First-principles data

Q: What does r2SCAN+rVV10 give for MgCd2P2 [P-3m1]?
A: The magnetization M is 0.00 μ_B/atom.

Q: What does r2SCAN+rVV10, averaged at 300 K give for BaPb3Se4 [I4/mmm]?
A: The mean hole effective mass m_h* is 0.21 m₀.

Q: What does isotropic Eliashberg theory in r2SCAN give for Zr4Ni3CuPb4 [P-43m]?
A: The isotropic Eliashberg T_c (r2SCAN) is 0.0 K.

Q: What does r2SCAN+rVV10 give for Nb2B3Cl [Cmcm]?
A: The volume per atom is 12.4 Å³ per atom.

Task: estimate the r²SCAN result for HoAl3(BO3)4 [R32].
Answer: ΔE_f -3.09 eV atom⁻¹

Task: estimate the phonons alone in PBEsol, at 300 K result for Pt2HgZn [P4/mmm].
Answer: electron MFP at 300 K 29.3 nm

Q: What does r²SCAN give for ZnCN2 [I-42d]?
A: The ion-clamped dielectric constant is 3.51.

Task: estimate the r2SCAN+rVV10 result for CsHg2Cl5 [I4/mcm].
Answer: density 4.60 g/cc, energy relative to competing phases 72 meV per atom and cohesion energy 2.29 eV atom⁻¹

Q: What does GGA-PBEsol give for CaGeN2 [Pna21]?
A: The magnetization M is 0.00 μ_B/atom.

Q: What does an independent-particle absorption spectrum (r2SCAN+rVV10, shifted to HSE06's gap) give for KBO2 [R-3c] (gap: HSE06, wavelength: 589, thickness: 500)?
A: The calculated energy of the absorption threshold above the fundamental gap is 0.74 eV, the n(589 nm) is 1.55 and the birefringence at a wavelength of 589 nm is 0.080.
In the lab, it shows a refractive index of 1.526 (at 589 nm, middle principal value).

Q: What does r2SCAN with spin-orbit coupling give for IrAsSe [Pca21]?
A: The r2SCAN+SOC band gap is 1.38 eV.

Q: What does r²SCAN give for SrAl2O4 [P21]?
A: The density is 3.56 g/cc, the energy relative to competing phases is -7 meV per atom and the cohesion energy is 6.23 eV atom⁻¹.

Task: estimate the PBEsol, harmonic result for ThIr2BeB [I4mm] (element: Ir).
Answer: lowest Γ-point optical phonon frequency (PBEsol, negative if imaginary) 103 cm-1, GGA-PBEsol frequency of the top Gamma-point phonon excluding the LO shift 537 cm-1, PBEsol frequency of the softest cell-doubling mode (negative values denote imaginary modes) 74 cm-1, most negative imaginary-mode wavenumber calculated with the PBEsol functional (0 if none) 0 cm-1, maximum phonon frequency (PBEsol) 548 cm-1 and centroid of the PBEsol phonon density of states 264 cm-1

Task: estimate the r²SCAN result for NaHoIn6 [P4/mmm].
Answer: ΔE_f -0.31 eV atom⁻¹

Task: estimate the HSE result for BeGeN2 [Pna21].
Answer: calculated smallest direct gap 5.06 eV
In experiments on BeGeN2 (Pmc21), the band gap is 4.9 eV (powder, diffuse reflectance).

Task: estimate the r²SCAN result for Rb6Cd8O11 [C2/c].
Answer: volume per atom 19.6 Å³ per atom